{"formula": "NbMoRu2Co2", "sg": "P-6m2", "case": "1 + 1 superlattice", "xc": "r²SCAN", "theoretical density [g/cm³]": 10.57, "average distance from each atom to its closest neighbor [Å]": 2.466, "lattice parameter a [Å]": 4.184, "cell length c [Å]": 5.271, "mean interatomic distance between molybdenum and its 11 nearest neighbouring atoms [Å]": 2.630, "mean interatomic distance between niobium and its 11 nearest neighbouring atoms [Å]": 2.648}
{"formula": "PtNi2Co2Fe", "sg": "Cm, monoclinic", "case": "superlattice with 2/2 periodicity", "xc": "GGA-PBEsol", "theoretical density [g/cm³]": 11.82, "average distance from each atom to its closest neighbor [Å]": 2.472, "lattice parameter a [Å]": 10.68, "unit-cell parameter b [Å]": 3.574, "cell length c [Å]": 7.154, "conventional unit-cell parameter β [°]": 90.00}
{"formula": "CsAuCl4", "sg": "C2/c", "xc": "HSE", "theoretical density [g/cm³]": 3.742, "average distance from each atom to its closest neighbor [Å]": 2.516, "lattice parameter a [Å]": 12.98, "unit-cell parameter b [Å]": 6.292, "cell length c [Å]": 10.51, "conventional unit-cell parameter β [°]": 102.7, "observed": "density 4.118 g/cm³ (monoclinic), a = 12.923, b = 6.171 Å (single crystal, single-crystal structure determination, on the paper's own axes)"}
{"formula": "IrCoLiSi", "sg": "R-3m, rhombohedral", "case": "superlattice with 2/2 periodicity", "xc": "r²SCAN", "theoretical density [g/cm³]": 10.75, "average distance from each atom to its closest neighbor [Å]": 2.364, "lattice parameter a [Å]": 3.960, "cell length c [Å]": 19.53, "mean interatomic distance between cobalt and its 8 nearest neighbouring atoms [Å]": 2.410, "mean interatomic distance between iridium and its 8 nearest neighbouring atoms [Å]": 2.451}
{"formula": "PbSnTi6", "sg": "F4_132, cubic", "case": "superlattice with 2/2 periodicity", "xc": "r²SCAN", "theoretical density [g/cm³]": 7.017, "average distance from each atom to its closest neighbor [Å]": 2.707, "lattice parameter a [Å]": 10.51, "mean interatomic distance between tin and its 12 nearest neighbouring atoms [Å]": 2.884, "mean interatomic distance between lead and its 12 nearest neighbouring atoms [Å]": 2.992}
{"formula": "Hf2Fe3As2", "sg": "R3m", "xc": "HSE", "theoretical density [g/cm³]": 11.45, "average distance from each atom to its closest neighbor [Å]": 2.486, "lattice parameter a [Å]": 4.106, "cell length c [Å]": 20.10, "mean interatomic distance between hafnium and its 11 nearest neighbouring atoms [Å]": 2.692}
{"formula": "rocksalt HgSe", "sg": "Fm-3m, cubic", "xc": "r²SCAN", "theoretical density [g/cm³]": 9.770, "average distance from each atom to its closest neighbor [Å]": 2.875, "lattice parameter a [Å]": 5.750, "mean interatomic distance between mercury and its 6 nearest neighbouring atoms [Å]": 2.875, "observed": "HgSe (cubic, F-43m): density 8.26 g/cm³"}
{"formula": "TaCo", "sg": "Pm-3m", "xc": "GGA-PBEsol", "remark": "not the ground state", "theoretical density [g/cm³]": 14.22, "average distance from each atom to its closest neighbor [Å]": 2.630, "lattice parameter a [Å]": 3.037, "mean interatomic distance between tantalum and its 8 nearest neighbouring atoms [Å]": 2.630}
{"formula": "TlRbLi2TeSe", "sg": "Pmm2", "case": "3 + 3 superlattice", "xc": "GGA-PBEsol", "theoretical density [g/cm³]": 5.158, "average distance from each atom to its closest neighbor [Å]": 2.875, "lattice parameter a [Å]": 4.605, "unit-cell parameter b [Å]": 13.84, "cell length c [Å]": 7.735, "mean interatomic distance between tellurium and its 4 nearest neighbouring atoms [Å]": 2.812}
{"formula": "TiZrSe2S2", "sg": "Pm, monoclinic", "case": "superlattice with 1/1 periodicity", "xc": "r²SCAN+D3(BJ)", "theoretical density [g/cm³]": 4.488, "average distance from each atom to its closest neighbor [Å]": 2.501, "lattice parameter a [Å]": 5.930, "unit-cell parameter b [Å]": 3.607, "cell length c [Å]": 6.248, "conventional unit-cell parameter β [°]": 90.12}
{"formula": "AuAgPdSe", "sg": "Amm2, orthorhombic", "case": "superlattice with 1/1 periodicity", "xc": "r²SCAN", "theoretical density [g/cm³]": 10.99, "average distance from each atom to its closest neighbor [Å]": 2.554, "lattice parameter a [Å]": 5.958, "unit-cell parameter b [Å]": 8.926, "cell length c [Å]": 5.571, "mean interatomic distance between silver and its 13 nearest neighbouring atoms [Å]": 3.106}
{"formula": "MnCu4ZnInGa", "sg": "P4mm", "case": "2 + 2 superlattice", "xc": "GGA-PBEsol", "theoretical density [g/cm³]": 8.673, "average distance from each atom to its closest neighbor [Å]": 2.583, "lattice parameter a [Å]": 4.019, "cell length c [Å]": 13.25, "mean interatomic distance between gallium and its 12 nearest neighbouring atoms [Å]": 2.641, "mean interatomic distance between indium and its 12 nearest neighbouring atoms [Å]": 2.728}
{"formula": "CoIrW2", "sg": "P4/mmm, tetragonal", "xc": "r²SCAN", "theoretical density [g/cm³]": 18.34, "average distance from each atom to its closest neighbor [Å]": 2.699, "lattice parameter a [Å]": 3.817, "cell length c [Å]": 3.845, "mean interatomic distance between tungsten and its 12 nearest neighbouring atoms [Å]": 2.706}
{"formula": "RuCoCaSiGe", "sg": "P4mm, tetragonal", "case": "superlattice with 1/1 periodicity", "xc": "r²SCAN", "theoretical density [g/cm³]": 6.073, "average distance from each atom to its closest neighbor [Å]": 2.490, "lattice parameter a [Å]": 4.036, "cell length c [Å]": 10.10, "mean interatomic distance between cobalt and its 4 nearest neighbouring atoms [Å]": 2.317, "mean interatomic distance between ruthenium and its 4 nearest neighbouring atoms [Å]": 2.387}
{"formula": "Ir5Ta", "sg": "Cmmm, orthorhombic", "xc": "r²SCAN", "theoretical density [g/cm³]": 21.44, "average distance from each atom to its closest neighbor [Å]": 2.714, "lattice parameter a [Å]": 3.891, "unit-cell parameter b [Å]": 11.66, "cell length c [Å]": 3.900, "mean interatomic distance between tantalum and its 12 nearest neighbouring atoms [Å]": 2.745}
{"formula": "SrBaSe4Te2", "sg": "P2_1, monoclinic", "case": "superlattice with 2/2 periodicity", "xc": "HSE", "theoretical density [g/cm³]": 5.727, "average distance from each atom to its closest neighbor [Å]": 2.769, "lattice parameter a [Å]": 4.129, "unit-cell parameter b [Å]": 7.475, "cell length c [Å]": 14.96, "conventional unit-cell parameter β [°]": 90.01}
{"formula": "Pt2CrV", "sg": "P4/mmm, tetragonal", "case": "superlattice with 2/2 periodicity", "xc": "GGA-PBEsol", "theoretical density [g/cm³]": 15.15, "average distance from each atom to its closest neighbor [Å]": 2.650, "lattice parameter a [Å]": 2.650, "cell length c [Å]": 15.40, "mean interatomic distance between vanadium and its 12 nearest neighbouring atoms [Å]": 2.690, "mean interatomic distance between chromium and its 12 nearest neighbouring atoms [Å]": 2.659}
{"formula": "CoAuCuIn", "sg": "P42/mmc", "xc": "r²SCAN", "remark": "not the ground state; doubtful", "theoretical density [g/cm³]": 12.25, "average distance from each atom to its closest neighbor [Å]": 2.711, "lattice parameter a [Å]": 4.027, "cell length c [Å]": 7.260, "mean interatomic distance between cobalt and its 14 nearest neighbouring atoms [Å]": 2.881}
{"formula": "PtPdB", "sg": "Pmn2_1, orthorhombic", "case": "superlattice with 1/1 periodicity", "xc": "r²SCAN", "theoretical density [g/cm³]": 13.36, "average distance from each atom to its closest neighbor [Å]": 2.120, "lattice parameter a [Å]": 3.217, "unit-cell parameter b [Å]": 4.452, "cell length c [Å]": 5.423, "mean interatomic distance between palladium and its 3 nearest neighbouring atoms [Å]": 2.184}
{"formula": "CoFeMn2", "sg": "C2/m, monoclinic", "case": "superlattice with 2/2 periodicity", "xc": "r²SCAN", "theoretical density [g/cm³]": 9.161, "average distance from each atom to its closest neighbor [Å]": 2.331, "lattice parameter a [Å]": 17.50, "unit-cell parameter b [Å]": 2.423, "cell length c [Å]": 7.682, "conventional unit-cell parameter β [°]": 90.04}
{"formula": "FeMnTa8P2", "sg": "P4/m, tetragonal", "case": "superlattice with 2/2 periodicity", "xc": "GGA-PBEsol", "theoretical density [g/cm³]": 14.50, "average distance from each atom to its closest neighbor [Å]": 2.542, "lattice parameter a [Å]": 6.086, "cell length c [Å]": 10.02, "mean interatomic distance between iron and its 10 nearest neighbouring atoms [Å]": 2.550, "mean interatomic distance between manganese and its 10 nearest neighbouring atoms [Å]": 2.557}
{"formula": "VZn2Se2S2", "sg": "P-4, tetragonal", "case": "superlattice with 2/2 periodicity", "xc": "r²SCAN", "theoretical density [g/cm³]": 4.236, "average distance from each atom to its closest neighbor [Å]": 2.311, "lattice parameter a [Å]": 5.433, "cell length c [Å]": 10.72, "mean interatomic distance between selenium and its 3 nearest neighbouring atoms [Å]": 2.413, "mean interatomic distance between sulfur and its 3 nearest neighbouring atoms [Å]": 2.306}
{"formula": "AuAg", "sg": "Pmma, orthorhombic", "case": "superlattice with 3/3 periodicity", "xc": "r²SCAN", "theoretical density [g/cm³]": 14.50, "average distance from each atom to its closest neighbor [Å]": 2.870, "lattice parameter a [Å]": 4.774, "unit-cell parameter b [Å]": 8.805, "cell length c [Å]": 4.984, "mean interatomic distance between silver and its 12 nearest neighbouring atoms [Å]": 2.908}
{"formula": "Pt6PdCoSi4", "sg": "Pm, monoclinic", "xc": "GGA-PBEsol", "theoretical density [g/cm³]": 14.29, "average distance from each atom to its closest neighbor [Å]": 2.361, "lattice parameter a [Å]": 6.090, "unit-cell parameter b [Å]": 3.776, "cell length c [Å]": 7.323, "conventional unit-cell parameter β [°]": 91.48}